Simulation summary

Task: estimate the QSGW result for SiCl4 in I-43m (0.5 GPa).
Answer: calculated smallest valence-to-conduction band gap at the same k-point 10.62 eV

Task: estimate the DFT-HSE06 result for cubic perovskite SrTaO3 in Pm-3m (+4.5% biaxial strain in the (110) plane).
Answer: calculated bandgap 0.00 eV

Task: estimate the DFT-PBEsol result for FeS in P63/mmc.
Answer: volume per atom 11.7 Å³ per atom
In experiments on FeS (P-62c), the volume is 15.08 Å³/atom (294 K, diffraction).

Task: estimate the r2SCAN+rVV10 result for Ni3Nb2S8 in P-3m1 (remark: not the ground state).
Answer: volume per atom 19.9 Å³ per atom

Q: What does DFT-r2SCAN give for LaYSi2O7 in C2/c (C2 atomic arrangement with 33% mixed pairs)?
A: The E − E(C2 order, 100% unlike pairs) is 22.15 meV atom⁻¹.

Task: estimate the DFT-r2SCAN result for Fe4Ir2GaSn in P-4m2 (cell parameters taken from Fe4Ir2GaGe).
Answer: total magnetic moment per atom 1.37 Bohr magnetons per atom

Q: What does r2SCAN+rVV10 give for NbF4 in I4/mmm?
A: The elastic stiffness c33 is 42.71 GPa, the elastic stiffness c44 is 20.89 GPa and the polycrystalline Poisson's ratio ν (Hill average) is 0.225.

Task: estimate the HSE12 result for Ni2CuSe6 in C2/m (+1% strain applied along the [010] axis).
Answer: calculated bandgap 0.00 eV

Task: estimate the DFT-r2SCAN result for W3Mo3Pt2 in P-4m2 (under biaxial strain of -1.2% in the (001) plane).
Answer: εzz (z normal to the (001) plane) 1.734 %

Q: What does GLLB-SC give for delafossite CuGaO2 in R-3m (+1.12% shear strain between [1-100] and [0001]) (remark: doubtful: the k-points may have missed a band edge, or a crossing of bands)?
A: The calculated bandgap is 2.09 eV.
In the lab, unstrained CuGaO2 (R-3m) shows a band gap of 2.55 eV (powder, optical absorption).

Task: estimate the r2SCAN+D4 result for TeI4 in I41/amd (-1.2% biaxial strain in the (001) plane).
Answer: calculated bandgap 2.00 eV

Task: estimate the r2SCANh result for C9H5N in P-1 (under biaxial strain of +0.75% in the (001) plane).
Answer: calculated bandgap 3.67 eV

Q: What does PET-OMat-S (machine-learned potential) give for NiPt6In in P4/mmm?
A: The bulk modulus K is 203 GPa.

Task: estimate the DFT-r2SCAN result for Sc3Se2S2 in C2/m.
Answer: mean distance between the Sc site and its first-shell neighbors 2.813 Å

Task: estimate the WC result for SrMnAlIn2 in P4/mmm (remark: not the ground state; doubtful).
Answer: calculated bandgap 0.00 eV

Task: estimate the DFT-PBEsol result for NiSiS in Pca21 (cell parameters taken from PtSiS).
Answer: calculated smallest valence-to-conduction band gap at the same k-point 0.639 eV

Q: What does MACE-MPA-0 (machine-learned potential) give for Fe2Co3Pt2Ni in Pmm2?
A: The ΔEf is -0.04 eV atom⁻¹.

Q: What does DFT-PBEsol give for TaS2 in P21/c?
A: The volume per atom is 19.4 Å³ per atom.
Measurements on TaS2 (Fmm2) find a volume of 35.06 Å³/atom (diffraction).

Task: estimate the DFT-PBEsol result for Cs2PdF3I in Amm2.
Answer: calculated smallest valence-to-conduction band gap at the same k-point 1.044 eV

Task: estimate the DFT-r2SCAN result for CuSe in C2/m.
Answer: volume per atom 18.0 Å³ per atom
Experiment gives CuSe (P63/mmc) a volume of 19.31 Å³/atom (diffraction).

Task: estimate the r2SCAN+D3(BJ) result for C3H5N9 in P-1 (1.5 GPa).
Answer: maximum first-shell bond length around hydrogen 1.091 Å and dilatation ΔV/V -7.795 %

Q: What does DFT-HSE06 give for InYSe2 in C2/c (cell parameters taken from InBiSe2)?
A: The calculated bandgap is 0.00 eV.

Task: estimate the MACE-MPA-0 (machine-learned potential) result for VGe2 in P6222 (under biaxial strain of +3.6% in the (11-20) plane).
Answer: E_strained − E_unstrained 35.70 meV atom⁻¹ and half-trace of the in-plane stress tensor (compression negative) 9.704 GPa

Task: estimate the DFT-PBEsol result for Y2MnS4 in Fd-3m.
Answer: conduction-band effective mass 0.23 m_0

Task: estimate the r2SCAN-L result for Ta2W3 in R-3m (-3% strain applied along the [0001] axis).
Answer: DOS near EF (about ±0.2 eV) 0.543 states/eV per atom, E_strained − E_unstrained 13.72 meV atom⁻¹ and σ (uniaxial, tension positive) -9.566 GPa

Task: estimate the TASK result for MgZn5S4Te2 in R3.
Answer: absorption edge at α = 10 μm⁻¹ 4.382 eV, reflectance R at λ = 589 nm 15.79 %, refractive index at a wavelength of 589 nm 2.318, Im(ñ) at 589 nm 0.000, refractive index at a wavelength of 193 nm 2.768 and Im(ñ) at 193 nm 1.380

Q: What does OFR2 give for Hf6CoSe2 in P-62m (+2.4% uniaxial strain along [1-100], other dimensions held)?
A: The DOS near EF (about ±0.2 eV) is 0.535 states/eV per atom.

Q: What does SCAN give for RbTaBr6 in R-3m (on the lattice of RbTaCl6)?
A: The mh* (harmonic average over directions) is 1.186 m_0.

Task: estimate the SevenNet-l3i5 (machine-learned potential) result for AgNi7 in R-3m.
Answer: volume per atom 11.8 Å³ per atom

Q: What does AM05 give for Sr4CaZn in P4/mmm (under biaxial strain of -3.6% in the (001) plane)?
A: The volume per atom is 37.6 Å³ per atom.

Q: What does DFT-PBEsol give for CaGaSn in P63/mmc (at 3 GPa)?
A: The calculated bandgap is 0.00 eV.

Task: estimate the DFT-PBEsol result for Na2ScSbSe4 in P2/m.
Answer: Debye temperature (elastic) 273.9 K